Crystal, Space group, Method, Result, experiment
BiNiO(AsO4), P-1, HSE06, highest Γ-point phonon frequency without LO–TO splitting (HSE06) 869 cm^-1; band strength A of the most intense infrared absorption with the HSE06 hybrid functional 896 km/mol per formula unit; total IR intensity per unit volume (HSE06) 52.40 km/mol per Å³; HSE06 IR intensity ratio I_max/ΣI 16 %; strongest IR-active phonon frequency from the HSE06 hybrid functional 807 cm^-1, -
LaSBr, Pbca, HSE06+D3, "highest Γ-point phonon frequency without LO–TO splitting (HSE06) 324 cm^-1; dS/dΩ of the strongest Raman line with ω > 50 cm⁻¹ (HSE06) 265.9 10⁻⁹ per cm and steradian; fraction of the total integrated Raman intensity in the strongest peak (HSE06) 32 %; total Raman dS/dΩ (HSE06, non-LO modes with ω > 50 cm⁻¹) 822.7 10⁻⁹ per cm and steradian; dominant Raman peak frequency from the HSE06 hybrid functional 200 cm^-1", -
NiSeO4, Cmcm, HSE06, highest Γ-point phonon frequency without LO–TO splitting (HSE06) 971 cm^-1; band strength A of the most intense infrared absorption with the HSE06 hybrid functional 780 km/mol per formula unit; total IR intensity per unit volume (HSE06) 39.98 km/mol per Å³; HSE06 IR intensity ratio I_max/ΣI 27 %; strongest IR-active phonon frequency from the HSE06 hybrid functional 785 cm^-1, -
alpha-BeCl2, Ibam, HSE06+D3, highest Γ-point phonon frequency without LO–TO splitting (HSE06) 710 cm^-1; HSE06 IR intensity ratio I_max/ΣI 59 %; band strength A of the most intense infrared absorption with the HSE06 hybrid functional 618 km/mol per formula unit; total IR intensity per unit volume (HSE06) 16.27 km/mol per Å³; strongest IR-active phonon frequency from the HSE06 hybrid functional 508 cm^-1, -
KRuF6, R-3m, HSE06, "highest Γ-point phonon frequency without LO–TO splitting (HSE06) 675 cm^-1; dS/dΩ of the strongest Raman line with ω > 50 cm⁻¹ (HSE06) 90.7 10⁻⁹ per cm and steradian; total Raman dS/dΩ (HSE06, non-LO modes with ω > 50 cm⁻¹) 211.5 10⁻⁹ per cm and steradian; fraction of the total integrated Raman intensity in the strongest peak (HSE06) 43 %", -
LiLa4AlO8, Cmmm, HSE06, highest Γ-point phonon frequency without LO–TO splitting (HSE06) 714 cm^-1, -
Hg3Cl2, Fdd2, HSE06+D3, "highest Γ-point phonon frequency without LO–TO splitting (HSE06) 251 cm^-1; dS/dΩ of the strongest Raman line with ω > 50 cm⁻¹ (HSE06) 3592.6 10⁻⁹ per cm and steradian; fraction of the total integrated Raman intensity in the strongest peak (HSE06) 44 %; total Raman dS/dΩ (HSE06, non-LO modes with ω > 50 cm⁻¹) 8187.8 10⁻⁹ per cm and steradian; dominant Raman peak frequency from the HSE06 hybrid functional 113 cm^-1", -
Cd3Nb2O8, Cmce, HSE06, "highest Γ-point phonon frequency without LO–TO splitting (HSE06) 865 cm^-1; dS/dΩ of the strongest Raman line with ω > 50 cm⁻¹ (HSE06) 123.4 10⁻⁹ per cm and steradian; total Raman dS/dΩ (HSE06, non-LO modes with ω > 50 cm⁻¹) 457.4 10⁻⁹ per cm and steradian; fraction of the total integrated Raman intensity in the strongest peak (HSE06) 27 %", -
RbTbCdTe3, Cmcm, HSE06, "highest Γ-point phonon frequency without LO–TO splitting (HSE06) 166 cm^-1; dS/dΩ of the strongest Raman line with ω > 50 cm⁻¹ (HSE06) 618.0 10⁻⁹ per cm and steradian; total Raman dS/dΩ (HSE06, non-LO modes with ω > 50 cm⁻¹) 1668.8 10⁻⁹ per cm and steradian; fraction of the total integrated Raman intensity in the strongest peak (HSE06) 37 %; dominant Raman peak frequency from the HSE06 hybrid functional 124 cm^-1", -
LiLa4GaO8, Cmmm, HSE06, highest Γ-point phonon frequency without LO–TO splitting (HSE06) 716 cm^-1, -
ferroelectric LiNbO3, -, HSE06, highest Γ-point phonon frequency without LO–TO splitting (HSE06) 915 cm^-1; band strength A of the most intense infrared absorption with the HSE06 hybrid functional 2166 km/mol per formula unit; total IR intensity per unit volume (HSE06) 144.73 km/mol per Å³; HSE06 IR intensity ratio I_max/ΣI 28 %; strongest IR-active phonon frequency from the HSE06 hybrid functional 582 cm^-1, "LiNbO3 (R-3): highest zone-centre phonon 738 cm⁻¹ (powder, Raman scattering)"
AgCu2SbSe4, I-42m, HSE06, highest Γ-point phonon frequency without LO–TO splitting (HSE06) 240 cm^-1; band strength A of the most intense infrared absorption with the HSE06 hybrid functional 178 km/mol per formula unit; total IR intensity per unit volume (HSE06) 3.33 km/mol per Å³; HSE06 IR intensity ratio I_max/ΣI 27 %; strongest IR-active phonon frequency from the HSE06 hybrid functional 232 cm^-1, -
CaSc2O4, Fd-3m, HSE06, highest Γ-point phonon frequency without LO–TO splitting (HSE06) 640 cm^-1; band strength A of the most intense infrared absorption with the HSE06 hybrid functional 4778 km/mol per formula unit; total IR intensity per unit volume (HSE06) 67.79 km/mol per Å³; HSE06 IR intensity ratio I_max/ΣI 76 %; strongest IR-active phonon frequency from the HSE06 hybrid functional 286 cm^-1, -
Mg6GeO8, Fm-3m, HSE06, highest Γ-point phonon frequency without LO–TO splitting (HSE06) 645 cm^-1; band strength A of the most intense infrared absorption with the HSE06 hybrid functional 5598 km/mol per formula unit; total IR intensity per unit volume (HSE06) 60.11 km/mol per Å³; HSE06 IR intensity ratio I_max/ΣI 63 %; strongest IR-active phonon frequency from the HSE06 hybrid functional 411 cm^-1, -
BiMg2O4, Fd-3m, HSE06, highest Γ-point phonon frequency without LO–TO splitting (HSE06) 636 cm^-1; band strength A of the most intense infrared absorption with the HSE06 hybrid functional 2592 km/mol per formula unit; total IR intensity per unit volume (HSE06) 57.33 km/mol per Å³; HSE06 IR intensity ratio I_max/ΣI 53 %, -
Cu2NiO2, C2/c, HSE06, highest Γ-point phonon frequency without LO–TO splitting (HSE06) 615 cm^-1; band strength A of the most intense infrared absorption with the HSE06 hybrid functional 524 km/mol per formula unit; total IR intensity per unit volume (HSE06) 24.55 km/mol per Å³; HSE06 IR intensity ratio I_max/ΣI 33 %; strongest IR-active phonon frequency from the HSE06 hybrid functional 599 cm^-1, -
P4O3, Pnma, HSE06+D3, highest Γ-point phonon frequency without LO–TO splitting (HSE06) 844 cm^-1; HSE06 IR intensity ratio I_max/ΣI 26 %; band strength A of the most intense infrared absorption with the HSE06 hybrid functional 363 km/mol per formula unit; total IR intensity per unit volume (HSE06) 11.40 km/mol per Å³; strongest IR-active phonon frequency from the HSE06 hybrid functional 836 cm^-1, -
pyrochlore Lu2V2O7, -, HSE06, highest Γ-point phonon frequency without LO–TO splitting (HSE06) 791 cm^-1, -
CuC2S2O6F6, P-1, HSE06+D3, highest Γ-point phonon frequency without LO–TO splitting (HSE06) 1305 cm^-1; HSE06 IR intensity ratio I_max/ΣI 24 %; band strength A of the most intense infrared absorption with the HSE06 hybrid functional 1738 km/mol per formula unit; total IR intensity per unit volume (HSE06) 32.22 km/mol per Å³, -
Sn2P2S6, R-3, HSE06+D3, highest Γ-point phonon frequency without LO–TO splitting (HSE06) 590 cm^-1; HSE06 IR intensity ratio I_max/ΣI 55 %; band strength A of the most intense infrared absorption with the HSE06 hybrid functional 1372 km/mol per formula unit; total IR intensity per unit volume (HSE06) 21.87 km/mol per Å³; strongest IR-active phonon frequency from the HSE06 hybrid functional 583 cm^-1, -
arsenopyrite-type RuSbS, -, HSE06, "highest Γ-point phonon frequency without LO–TO splitting (HSE06) 429 cm^-1; absolute Raman efficiency of the dominant line in the 150 to 450 cm⁻¹ window at the HSE06 level 3881.4 10⁻⁹ per cm and steradian; HSE06 differential Raman cross section per unit volume summed over all non-LO lines between 150 and 450 cm⁻¹ 13721.1 10⁻⁹ per cm and steradian; HSE06 peak area of the strongest Raman mode in the 150–450 cm⁻¹ region, normalized to the area of the entire spectrum 25 %", -
cadmium ferrite (CdFe2O4), -, HSE06, highest Γ-point phonon frequency without LO–TO splitting (HSE06) 677 cm^-1; band strength A of the most intense infrared absorption with the HSE06 hybrid functional 3746 km/mol per formula unit; total IR intensity per unit volume (HSE06) 73.02 km/mol per Å³; HSE06 IR intensity ratio I_max/ΣI 62 %; strongest IR-active phonon frequency from the HSE06 hybrid functional 284 cm^-1, "highest zone-centre phonon 644 cm⁻¹ (powder, Raman)"
La3Cu3Bi4, I-43d, HSE06, highest Γ-point phonon frequency without LO–TO splitting (HSE06) 162 cm^-1; band strength A of the most intense infrared absorption with the HSE06 hybrid functional 782 km/mol per formula unit; total IR intensity per unit volume (HSE06) 4.14 km/mol per Å³; HSE06 IR intensity ratio I_max/ΣI 74 %; strongest IR-active phonon frequency from the HSE06 hybrid functional 116 cm^-1, -
Te2O5, P21, HSE06, highest Γ-point phonon frequency without LO–TO splitting (HSE06) 853 cm^-1; band strength A of the most intense infrared absorption with the HSE06 hybrid functional 1184 km/mol per formula unit; total IR intensity per unit volume (HSE06) 68.38 km/mol per Å³; HSE06 IR intensity ratio I_max/ΣI 17 %; strongest IR-active phonon frequency from the HSE06 hybrid functional 682 cm^-1, -
stannite Cu2CdSiTe4, -, HSE06, "highest Γ-point phonon frequency without LO–TO splitting (HSE06) 368 cm^-1; absolute Raman efficiency of the dominant line in the 150 to 450 cm⁻¹ window at the HSE06 level 7201.5 10⁻⁹ per cm and steradian; HSE06 differential Raman cross section per unit volume summed over all non-LO lines between 150 and 450 cm⁻¹ 10525.9 10⁻⁹ per cm and steradian; HSE06 peak area of the strongest Raman mode in the 150–450 cm⁻¹ region, normalized to the area of the entire spectrum 49 %; HSE06 phonon frequency ω of the strongest Raman-active mode with 150 < ω < 450 cm⁻¹ 151 cm^-1", -
spinel CdCr2O4, Fd-3m, HSE06, highest Γ-point phonon frequency without LO–TO splitting (HSE06) 704 cm^-1; band strength A of the most intense infrared absorption with the HSE06 hybrid functional 3073 km/mol per formula unit; total IR intensity per unit volume (HSE06) 59.22 km/mol per Å³; HSE06 IR intensity ratio I_max/ΣI 65 %; strongest IR-active phonon frequency from the HSE06 hybrid functional 457 cm^-1, "highest zone-centre phonon 647 cm⁻¹ (cubic spinel, single crystal, 290 K, Raman scattering)"
GaAlN2, P3m1, HSE06, highest Γ-point phonon frequency without LO–TO splitting (HSE06) 728 cm^-1; band strength A of the most intense infrared absorption with the HSE06 hybrid functional 1408 km/mol per formula unit; total IR intensity per unit volume (HSE06) 90.54 km/mol per Å³; HSE06 IR intensity ratio I_max/ΣI 36 %, -
cubic perovskite AgMgF3, -, HSE06, highest Γ-point phonon frequency without LO–TO splitting (HSE06) 500 cm^-1; band strength A of the most intense infrared absorption with the HSE06 hybrid functional 501 km/mol per formula unit; total IR intensity per unit volume (HSE06) 19.48 km/mol per Å³; HSE06 IR intensity ratio I_max/ΣI 42 %, -
NiAsO3, P-31m, HSE06, highest Γ-point phonon frequency without LO–TO splitting (HSE06) 852 cm^-1; band strength A of the most intense infrared absorption with the HSE06 hybrid functional 1270 km/mol per formula unit; total IR intensity per unit volume (HSE06) 47.43 km/mol per Å³; HSE06 IR intensity ratio I_max/ΣI 43 %; strongest IR-active phonon frequency from the HSE06 hybrid functional 788 cm^-1, -
SrBiSe2F, P4/nmm, HSE06+D3, highest Γ-point phonon frequency without LO–TO splitting (HSE06) 323 cm^-1; HSE06 IR intensity ratio I_max/ΣI 63 %; band strength A of the most intense infrared absorption with the HSE06 hybrid functional 2095 km/mol per formula unit; total IR intensity per unit volume (HSE06) 27.52 km/mol per Å³, -
CaCuF4, I4/mcm, HSE06, highest Γ-point phonon frequency without LO–TO splitting (HSE06) 504 cm^-1; band strength A of the most intense infrared absorption with the HSE06 hybrid functional 279 km/mol per formula unit; total IR intensity per unit volume (HSE06) 18.59 km/mol per Å³; HSE06 IR intensity ratio I_max/ΣI 20 %, -
melilite-type Sr2MnSi2O7, -, HSE06, highest Γ-point phonon frequency without LO–TO splitting (HSE06) 1015 cm^-1; band strength A of the most intense infrared absorption with the HSE06 hybrid functional 1521 km/mol per formula unit; total IR intensity per unit volume (HSE06) 40.55 km/mol per Å³; HSE06 IR intensity ratio I_max/ΣI 22 %, -